First-principles data

PtAsS in P213 | DFT (r2SCAN) | real part of the dielectric function at 633 nm 6.3 | imaginary permittivity ε″ at 633 nm 6.6
BiCoFeO5 in Pbam | r2SCAN+U | minimum Fe–O interatomic distance 1.85 Å | minimum Co–O interatomic distance 1.88 Å | minimum Bi–O interatomic distance 2.24 Å
L12 TiPd3 | DFT (r2SCAN) | Ti-site V_zz 0.00 ×10²¹ V/m²
Li3BO3 in P21/c | DFT (r2SCAN) | mean atomic volume 9 Å^3/atom [expt.: volume 8.74 Å³/atom (diffraction)]
CaSiTeO6 in P312 | DFT (r2SCAN) | average Ca Bader charge 1.69 e | average Si Bader charge 3.32 e | average Te Bader charge 3.45 e | average O Bader charge -1.41 e
Hf4NiSi in I422 | DFT (r2SCAN) | hafnium 5d density of states at the Fermi energy per eV per hafnium atom 1.11 | nickel 3d density of states at the Fermi energy per eV per nickel atom 0.56 | silicon 3p density of states at the Fermi energy per eV per silicon atom 0.24
Rb4TiO4 in P-1 | DFT (r2SCAN) | electron effective mass m_e* at 27° to [10−1] 0.52 m_e | electron effective mass m* along a direction tilted 21° from the reciprocal axis b* 0.57 m_e | electron effective mass m_e* at 6° to [101] 0.61 m_e
La3Pt8Cu in R3m | DFT (r2SCAN) | 5d-projected electron count per La site in the occupied bands 2.2 | La 5d-band center vs. E_F (occupied states) -3.36 eV | 4f-projected electron count per La site in the occupied bands 0.2 | La 4f-band center vs. E_F (occupied states) -2.55 eV | 5d-projected electron count per Pt site in the occupied bands 8.9 | Pt 5d-band center vs. E_F (occupied states) -3.40 eV
La2PdSn4 in Amm2 | DFT (r2SCAN) | reflectance at a wavelength of 450 nm 46 % | reflectance at a wavelength of 550 nm 50 % | reflectance at a wavelength of 633 nm 55 % | reflectance at a wavelength of 650 nm 55 %
MgRhTe in F-43m | DFT (r2SCAN) | DOS(E_F) (with SOC) 0.50 per eV per atom
Ni2Si3 in P63/mmc | DFT (r2SCAN) | reflectance at a wavelength of 450 nm 49 % | reflectance at a wavelength of 550 nm 39 % | reflectance at a wavelength of 633 nm 42 % | reflectance at a wavelength of 650 nm 43 %
Y4PdPt2 in R-3m | DFT (r2SCAN) | stiffness matrix element C11 127 GPa | stiffness matrix element C12 75.4 GPa | stiffness matrix element C13 73.6 GPa | stiffness matrix element C33 123 GPa | stiffness matrix element C44 37.4 GPa | stiffness matrix element C14 6.1 GPa
VW2MoCr in P21/m | DFT (r2SCAN) | DOS(E_F) (with SOC) 0.46 per eV per atom
Y2ScGaN in P4/mmm | DFT (r2SCAN) | minimum Sc–N interatomic distance 2.20 Å | minimum Y–N interatomic distance 2.37 Å | minimum Y–Ga interatomic distance 3.23 Å
NiFeF4 in Pnc2 | r2SCAN+U | 3d-projected electron count per Ni site in the occupied bands 8.1 | occupied Ni 3d band centre relative to the VBM -3.81 eV | 3d-projected electron count per Fe site in the occupied bands 6.1 | occupied Fe 3d band centre relative to the VBM -3.30 eV | 2p-projected electron count per F site in the occupied bands 5.7 | occupied F 2p band centre relative to the VBM -5.42 eV
C28H20CuN6O8S2 in P-1 | r2SCAN+rVV10 | 2p-projected electron count per N site in the occupied bands 3.2 | occupied N 2p band centre relative to the VBM -6.20 eV | 1s-projected electron count per H site in the occupied bands 0.6 | occupied H 1s band centre relative to the VBM -6.55 eV | 3p-projected electron count per S site in the occupied bands 3.8 | occupied S 3p band centre relative to the VBM -3.56 eV